| Compound | Symmetry | Case | lab value | Functional | V/N [Å³/atom] |
|---|---|---|---|---|---|
| NiAuSn₈ | C222 | - | - | PBE | 25 |
| ordered Mg₀.₅Zn₀.₅O | P3m1 | - | - | vdW-DF-cx | 12 |
| hexagonal NbB₂ | - | - | - | r2SCAN | 9 |
| Cu₂FeSnSe₄ | Fmm2 | biaxial ε∥ = -2.4%, (100) plane | - | PBE | 23 |
| Ba₃P | P6₃/mcm | - | - | r2SCAN+SOC | 59 |
| HfSn₂SiO₈ | Cmm2 | - | - | PBEsol | 11 |
| W₃NbGeSi₇ | Imm2 | - | - | SevenNet-0 (machine-learned potential) | 14 |
| RuTe₂ | Pa3̄ | - | volume 21.75 Å³/atom (diffraction) | revPBE | 23 |
| CaZrP2 | R-3m | - | - | LDA | 20 |
| SiO₂ | P3₁21 | biaxial ε∥ = +3.6%, (0001) plane | unstrained SiO2 (P3221): volume 12.55 Å³/atom (diffraction) | LDA | 13 |
| VNbSe₄ | Cmmm | biaxial ε∥ = -2%, (001) plane | - | CHGNet 0.3.0 (machine-learned potential) | 22 |
| ordered WSe₀.₅Te₁.₅ | P3m1 | - | - | optB88-vdW | 25 |
| HfSi₆C₄Ge₃ | R3m | - | - | LDA | 14 |
| Cd2Hg3ZnTe6 | P3m1 | P3m1 order with 40% unlike pairs | - | PET-OMAD-S (machine-learned potential) | 33 |
| HfW | Cmmm | - | - | PET-OMat-S (machine-learned potential) | 18 |
| ZrN | P6₃/mmc | - | ZrN (Fm-3m): volume 11.99 Å³/atom (diffraction) | PBE | 12 |
| LuAl₃C₃ | P6₃/mmc | - | - | PET-OMAD-S (machine-learned potential) | 12 |
| FeB4 | Pnnm | at 5 GPa | FeB4 (Pnnm) at ambient pressure: volume 7.28 Å³/atom (diffraction) | PBE | 7 |
| ordered Ge₀.₂₅Si₀.₇₅O₂ | P312 | - | - | r2SCAN | 16 |
| Hf3Zr2N5 | Immm | -2% biaxial strain in the (100) plane | - | PET-OMAD-S (machine-learned potential) | 11 |
| La₂MnFeO₆ | R3̄ | - | - | PBE | 12 |
| Ti₃Ta₅C₄ | P3m1 | -1% uniaxial deformation along [0001] | - | PBE | 13 |
| ZnTe | P6₃mc | starting from P63mc structure 2 | ZnTe (F-43m): volume 28.22 Å³/atom (diffraction) | Stillinger-Weber (force field) | 28 |
| gamma-Ge₃N₄ | Fd3̄m | -1% uniaxial deformation along [110] | - | PBE | 10 |